When BaTiO3 (R3m) is measured, the volume is 12.84 Å³/atom (diffraction).
Q: What does DFT (PBE) give for rhombohedral BaTiO3 (R3m)?
A: The volume is 13.7 Å³/atom.

Task: estimate the DFT (r2SCAN) result for tetragonal ScNa3F2Cl4 (I4/mmm) (remark: doubtful).
Answer: mean electron mass 2.56 m_e